## GaAl2AsSb2 in P3m1, -1% biaxial strain in the (11-20) plane
GGA-PBE results
lattice parameter a: 4.262 Å
unit-cell parameter c: 10.39 Å
ρ: 4.455 g/cc
average nearest-neighbor distance ⟨dNN⟩: 2.570 Å
minimum first-shell coordination distance d_min of Ga: 2.632 Å
longest Ga bond length in the first coordination shell: 2.658 Å

## Hg4S3Se in R-3m, at 1.5 GPa
GGA-PBE results
lattice parameter a: 3.950 Å
unit-cell parameter c: 38.83 Å
ρ: 9.283 g/cc
average nearest-neighbor distance ⟨dNN⟩: 2.781 Å
mean distance d_avg of the 6 nearest atoms from the Hg site: 2.796 Å

## fresnoite-type Na2VP2O8
PBE+U results
lattice parameter a: 8.352 Å
unit-cell parameter c: 5.023 Å

## wolframite NiWO4, spins ferromagnetic
r2SCAN meta-GGA results
lattice parameter a: 4.586 Å
unit-cell parameter b: 5.663 Å
unit-cell parameter c: 4.920 Å
ρ: 7.967 g/cc
average nearest-neighbor distance ⟨dNN⟩: 1.883 Å
conventional unit cell angle β: 90.06 °
measured: NiWO4 (P2/c): a = 4.599, b = 5.664, c = 4.91 Å (powder X-ray diffraction, on the paper's own axes)

## InS in Pnnm, no. 58
GGA-PBE results
lattice parameter a: 4.884 Å
unit-cell parameter b: 10.68 Å
unit-cell parameter c: 3.997 Å
ρ: 4.678 g/cc
average nearest-neighbor distance ⟨dNN⟩: 2.544 Å
minimum first-shell coordination distance d_min of S: 2.544 Å
measured: a = 4.451, b = 10.65, c = 3.946 Å (orthorhombic, single crystal, 275 K, single-crystal X-ray diffraction, on the paper's own axes), density 5.18 g/cm³

## InGaS3 in R3c, no. 161
r2SCAN meta-GGA results
lattice parameter a: 6.386 Å
unit-cell parameter c: 17.16 Å
ρ: 4.615 g/cc
average nearest-neighbor distance ⟨dNN⟩: 2.414 Å
minimum first-shell coordination distance d_min of Ga: 2.378 Å
longest Ga bond length in the first coordination shell: 2.639 Å

## BiInSe3, isolated sheet
GGA-PBE results
lattice parameter a: 4.101 Å
average nearest-neighbor distance ⟨dNN⟩: 2.821 Å
thickness t measured between outermost atomic centres: 6.715 Å
minimum first-shell coordination distance d_min of In: 2.703 Å
longest In bond length in the first coordination shell: 2.985 Å

## PrDy3CoS7 in Cm, no. 8
GGA-PBE results
lattice parameter a: 12.46 Å
unit-cell parameter b: 3.797 Å
unit-cell parameter c: 11.65 Å
conventional unit cell angle β: 102.1 °

## AlSb
GGA-PBE results
lattice parameter a: 6.232 Å
ρ: 4.082 g/cc
average nearest-neighbor distance ⟨dNN⟩: 2.698 Å
minimum first-shell coordination distance d_min of Al: 2.698 Å
longest Al bond length in the first coordination shell: 2.698 Å
measured: a = 6.14 Å (300 K), density 4.26 g/cm³ (300 K)

## Tl3AsSe2S in Cm, no. 8, +2.25% biaxial strain in the (001) plane
GGA-PBEsol results
lattice parameter a: 7.436 Å
unit-cell parameter b: 9.801 Å
unit-cell parameter c: 6.057 Å
ρ: 7.536 g/cc
average nearest-neighbor distance ⟨dNN⟩: 2.641 Å
minimum first-shell coordination distance d_min of As: 2.250 Å

## YInN2 in P4/mmm, no. 123, +1% uniaxial strain along [110]
GGA-PBE results
lattice parameter a: 3.417 Å
unit-cell parameter c: 4.801 Å
ρ: 6.863 g/cc
average nearest-neighbor distance ⟨dNN⟩: 2.401 Å
minimum first-shell coordination distance d_min of Y: 2.401 Å
longest Y bond length in the first coordination shell: 2.431 Å

## PtNi3Ge2Si2 in Pm, no. 6, +1% biaxial strain in the (100) plane
GGA-PBE results
lattice parameter a: 5.377 Å
unit-cell parameter b: 3.504 Å
unit-cell parameter c: 5.919 Å
ρ: 8.527 g/cc
average nearest-neighbor distance ⟨dNN⟩: 2.368 Å
minimum first-shell coordination distance d_min of Pt: 2.476 Å